HSEsol run on K2CaCdP2 [P-4m2, #115] finished: computed band gap = 1.64 eV
PET-OMat-S (machine-learned potential) run on AgCa2Br5 [C2/c, #15] (remark: without LO-TO splitting) finished: top optical phonon = 191 cm-1
HSE06 run on hexagonal vanadium disilicide finished: volume = 12.4 Å³/atom; vs expt.: volume 12.82 Å³/atom (diffraction)
PET-OMat-S (machine-learned potential) run on MgNiO2 [Pmmm, #47] finished: shear modulus (Hill average) = 94.63 GPa, Young's modulus (Hill average) = 237.2 GPa, Poisson's ratio (Hill average) = 0.254, longitudinal speed of sound in a polycrystal = 7.562 km/s, transverse speed of sound in a polycrystal = 4.345 km/s, elastic Debye temperature = 677.8 K
AM05 run on ZrSiC2 [P3m1, #156] (remark: doubtful) finished: mean electron mass = 0.24 m_e
HSE06 run on InSbGeTe4 [R3m, #160] finished: computed smallest direct gap = 1.016 eV
r2SCAN run on ordered Sc0.25In0.25Ga0.5N [R-3m, #166], +2.4% equibiaxial strain in (0001), other strain components zero finished: energy relative to the unstrained cell = 19.57 meV/atom, mean in-plane stress, positive in tension = 11.77 GPa
PET-OMat-S (machine-learned potential) run on TaVC [Cm] finished: shear modulus (Hill average) = 109.0 GPa, Young's modulus (Hill average) = 285.5 GPa, Poisson's ratio (Hill average) = 0.310, longitudinal speed of sound in a polycrystal = 6.060 km/s, transverse speed of sound in a polycrystal = 3.182 km/s, elastic Debye temperature = 456.0 K
r²SCAN+rVV10 run on ordered Ti0.5Zr0.5S0.5Se1.5 [P3m1, #156], with the lattice vectors of TiPtSSe3 finished: lowest optical phonon at the zone centre (negative if imaginary) = 42.87 cm⁻¹
MS-B86bl run on FeMn4 [I4/m, #87], pressure: 12 GPa finished: density of states within about 0.4 eV of the Fermi level = 0.933 states/eV per atom, largest spin moment on one atom = 1.870 μB
rSCAN run on VIrPb [F-43m] finished: computed smallest direct gap = 1.141 eV
PET-OMAD-S (machine-learned potential) run on ScPt2Al3 [P6/mmm], on the lattice of YPt2Al3 finished: lowest optical phonon at the zone centre (negative if imaginary) = -64.18 cm⁻¹
PET-OMat-S (machine-learned potential) run on La3Bi6SbAs2 [C2/m, #12], +0.5% (010) biaxial strain (remark: doubtful: it relaxed to a cell whose proportions differ from the given one's by over 8%) finished: lowest optical phonon at the zone centre (negative if imaginary) = 17.28 cm⁻¹
PBEsol run on CaFeS2O8 [C2/m] finished: bulk modulus = 61 GPa
PET-OMat-S (machine-learned potential) run on Hf4CoP [I422, #97] (remark: without LO-TO splitting) finished: top optical phonon = 327 cm-1
N12-SX run on TlInSeI6 [I-4] finished: computed smallest direct gap = 1.910 eV
PBEsol run on BiMoN3 [Cmcm] finished: lowest optical phonon at the zone centre (negative if imaginary) = -44.88 cm⁻¹
PBEsol run on SrPdZn [P-6m2, #187] finished: volume = 23.2 Å³/atom
r²SCAN+D4 run on Al6PAs5 [C222, #21], +1.5% (001) biaxial strain finished: computed band gap = 1.63 eV
Stillinger-Weber (force field) run on ordered HgS0.2Se0.2Te0.6 [R3m, #160], uniaxially strained by +2% along [0001] (remark: without LO-TO splitting) finished: top optical phonon = 319 cm-1
MACE-MPA-0 (machine-learned potential) run on PtIrNi2Al4 [Pmm2] finished: lowest optical phonon at the zone centre (negative if imaginary) = 59.32 cm⁻¹
HSE06 run on HfZrSi [P63/mmc, #194] finished: bulk modulus = 137 GPa
SG4 run on ZrTiSi2 [Amm2] finished: energy of formation = -0.96 eV/atom
GFN1-xTB (tight binding) run on lonsdaleite-type elemental tin finished: volume = 34.5 Å³/atom; vs expt.: Sn (I41/amd): volume 27.06 Å³/atom (298 K, diffraction)
LDA run on RhCu2In [P4/mmm], -1.2% uniaxial strain along [001] finished: density of states within about 0.2 eV of the Fermi level = 0.254 states/eV per atom, mean Fermi velocity = 6.493 10⁵ m/s, energy relative to the unstrained cell = 0.865 meV/atom, uniaxial stress, positive in tension = -1.600 GPa
MACE-MPA-0 (machine-learned potential) run on ordered GaInTe0.5S1.5Se [P1, #1] (remark: without LO-TO splitting) finished: top optical phonon = 347 cm-1
PBEsol run on ordered Fe3Al0.5Ga0.5Si2 [I4/mmm, #139], uniaxially strained by +3% along [001] finished: volume = 10.7 Å³/atom
HISS run on Ta2W3Mo4 [P-3m1] finished: computed band gap = 0.00 eV
r2SCAN run on In2PdNi [P4/mmm], on the lattice of Mg2PdNi (remark: without LO-TO splitting) finished: top optical phonon = 241 cm-1
HSE06 run on Y2ZnFe3 [R-3m, #166] (remark: doubtful) finished: volume = 19.1 Å³/atom
revTPSS run on rock-salt indium monophosphide, uniaxially strained by -2.25% along [111] finished: volume = 20.4 Å³/atom; vs expt.: unstrained InP (F-43m): volume 25.27 Å³/atom (diffraction)
r2SCAN run on ordered Ta0.5Nb0.5As0.5P0.5 [Pc, #7], +1.5% equibiaxial strain in (010), other strain components zero finished: lowest optical phonon at the zone centre (negative if imaginary) = 115.6 cm⁻¹